Computed values

Crystal	Symmetry	Case	measured	Theory	Remark	Result
gallium selenide (GaSe)	-	nanosheet	-	PW91	-	theoretical band gap 2.10 eV
SnGeSi4N8	Pm, no. 6	+1.5% uniaxial deformation along [001]	-	SevenNet-0 (machine-learned potential)	-	cell volume per atom 12.0 A^3/atom
Bi2CuNi5	Amm2, no. 38	-	-	WC	-	electronic DOS in a window of about ±0.2 eV centered on the Fermi energy 1.022 states/eV per atom
ordered Sc0.75In0.25N	R-3m, no. 166	-4.5% strain along the [0001] axis, no transverse cell relaxation	-	DFT (PBEsol)	-	uniaxial normal stress (compression negative) -18.86 GPa
NiCuCoRh	Cm, no. 8	-	-	AM05	-	net magnetic moment μ 0.80 Bohr magnetons per atom
SrK4Se2I2	P4/mmm, no. 123	-	-	PET-OMat-S (machine-learned potential)	-	bulk modulus B 11 GPa
CoFe5B6	Amm2, no. 38	-	-	PET-OMat-S (machine-learned potential)	-	cell volume per atom 7.9 A^3/atom
GaInPAs	R3m, no. 160	(0001)-plane biaxial strain: +0.5%	-	r2SCAN+D3(BJ)	-	cell volume per atom 24.2 A^3/atom
GaIn2AsSb2	Imm2, no. 44	(010)-plane biaxial strain: +2.4%	-	DFT (PBEsol)	-	E_strain 9.823 meV/atom; mean in-plane stress (negative in compression) 2.148 GPa
GeSSe	P3m1, no. 156	-	-	r2SCAN+D3(BJ)	-	bulk modulus B 40 GPa
Fe4CoNi3	P4mm	-1.2% biaxial strain in the (100) plane	-	PET-OMat-S (machine-learned potential)	-	cell volume per atom 11.1 A^3/atom
Al2BN3	-	nanosheet	-	HSE06@PBE	-	electron affinity χ 1.81 eV
MoRu2	P-3m1, no. 164	-	-	PET-OMAD-S (machine-learned potential)	-	cell volume per atom 14.2 A^3/atom
Ga3PAs2	I-4m2, no. 119	-	-	HSE06 hybrid DFT	-	theoretical smallest valence-to-conduction band gap at the same k-point 1.485 eV
ReWTe4	P-6m2, no. 187	-	-	optB88-vdW	doubtful: it includes the strain energy of another functional's geometry	formation energy 0.21 eV atom⁻¹
ZnB2ZrO6	R-3, no. 148	lattice parameters set to CdB2ZrO6 values	-	DFT (PBE)	doubtful	me* 1.25 m₀
Sn2Cu3Ag3	Pm, no. 6	-	-	vdW-DF-C09	-	theoretical band gap 0.00 eV
Sn2Ti2S7Se	P3m1, no. 156	-	-	PBE+D3(BJ)	-	formation energy -0.90 eV atom⁻¹
Na3H6VO7	R3	-	-	MACE-MPA-0 (machine-learned potential)	-	cell volume per atom 10.0 A^3/atom
AlGa2PAs2	Imm2, no. 44	(001)-plane biaxial strain: +0.5%	-	DFT (PBE)	doubtful	orientationally averaged electronic relative permittivity εr,∞ 11.57; long-wavelength index of refraction (isotropic average) 3.402
wurtzite cadmium telluride	-	at a pressure of 0.5 GPa	-	Stillinger-Weber (force field)	-	lowest zone-center optical phonon frequency (negative if imaginary) 53.43 cm⁻¹
ordered ZnSe0.5Te0.5	P3m1, no. 156	at a pressure of 6 GPa	-	PW91	-	cell volume per atom 24.1 A^3/atom
AlGaB2N4	Cm, no. 8	-3% uniaxial deformation along [001]	-	DFT (PBEsol)	without LO-TO splitting	highest phonon wavenumber at q = 0 (without LO–TO splitting) 1052 cm⁻¹
Cd2BaP2	P-3m1, no. 164	(0001)-plane biaxial strain: -2.4%	unstrained Cd2BaP2 (P-3m1): band gap = 1.46 eV (powder, photoluminescence)	GW (G0W0@PBE)	-	theoretical smallest valence-to-conduction band gap at the same k-point 1.172 eV
AlGaO3	R3c, no. 161	(0001)-plane biaxial strain: +1.6%	-	WC	-	cell volume per atom 9.5 A^3/atom
ordered Sc0.8In0.2N	Immm, no. 71	-	-	DFT-LDA	-	theoretical band gap 0.48 eV
Ni5PtFe6	P4/mmm, no. 123	+1.6% uniaxial deformation along [110]	-	DFT (PBE)	-	mean lateral strain ε_lat -0.587 %
delafossite LaCuO2	R-3m	+0.75% biaxial strain in the (0001) plane	unstrained LaCuO2 (R-3m): volume = 18.10 Å³/atom (diffraction)	MACE-MPA-0 (machine-learned potential)	-	cell volume per atom 18.6 A^3/atom
Zn2PF	P-6m2, no. 187	-	-	r2SCAN+D3(BJ)	-	formation energy -1.00 eV atom⁻¹
ZnNaP	P63mc, no. 186	-	-	BLYP	-	cell volume per atom 24.1 A^3/atom
VNbC2	P4/mmm	-	-	DFT (PBE)	-	bulk modulus B 296 GPa
hcp cobalt	P63/mmc, no. 194	-	ordered moment = 1.71 μB (powder, for Co)	WC	-	electronic DOS in a window of about ±0.2 eV centered on the Fermi energy 0.848 states/eV per atom; spin polarization around the Fermi energy -61.68 %; largest local magnetic moment (spin contribution) 1.613 μ_B